DFT results

Crystal & Symmetry & System & Functional & Remark & Result & measured \\
\hline
TiWO5 & I4mm & on the lattice of HfWO5 & PBEsol & - & computed direct gap E$_{g}$,dir 0.500 eV & - \\
Al4As3Sb & Cm & +4.5% biaxial strain in the (010) plane, other dimensions held & PBEsol & - & computed direct gap E$_{g}$,dir 0.356 eV & - \\
HfZr$_{2}$TiN$_{4}$ & Fmmm & - & MS2 & - & mean density of states in a window of roughly ±0.4 eV centred on E$_{F}$ 0.347 states/eV per atom & - \\
NiIr & R-3m & - & MACE-MPA-0 (machine-learned potential) & - & energy relative to the ordered P4/mmm structure -31.55 meV/atom & - \\
TaWGe$_{2}$ & R$\bar{3}$m & - & PET-OMAD-S (machine-learned potential) & without LO-TO splitting & top zone-centre optical mode 246 1/cm & - \\
rock salt caesium chloride & Fm$\bar{3}$m & - & HSE06 & - & computed band gap 6.31 eV & CsCl (Pm-3m): band gap = 8.3 eV \\
yttrium monoaluminate & R3m & on the lattice of ScAlO3 & r2SCAN & - & harmonic average of the effective mass of holes over crystal directions 0.829 mₑ & - \\
niobia & Pbam & -0.5% uniaxial strain along [010] & r2SCAN & - & unit-cell parameter a 5.527 Å; c-axis length 3.547 Å; density 3.660 g/cm3; average nearest-neighbor distance 1.847 Å; shortest Nb–X distance (X in the first shell) 1.793 Å; maximum distance from Nb to its first-shell neighbors 2.093 Å & unstrained Nb2O5 (phase not stated): density = 4.47 g/cm³ (theoretical (fully dense)) \\
PbMgSeTe & R3m & - & PET-MAD-S 1.6 (machine-learned potential) & without LO-TO splitting & top zone-centre optical mode 204 1/cm & - \\
HfZrSi$_{3}$ & Cc & - & r2SCAN & - & mean density of states in a window of roughly ±0.2 eV centred on E$_{F}$ 0.440 states/eV per atom & - \\
wurtzite indium monoantimonide & P6$_{3}$mc & -1.5% uniaxial strain along [1-100] & PET-OMAD-S (machine-learned potential) & - & cell volume per atom 34.4 A^3/atom & unstrained InSb (F-43m): volume = 34.12 Å³/atom (diffraction) \\
24R-carborundum & - & +1% biaxial strain in the (0001) plane & Tersoff (force field) & - & cell volume per atom 10.5 A^3/atom & unstrained SiC (24-layer polytype, R3m): volume = 10.37 Å³/atom (diffraction) \\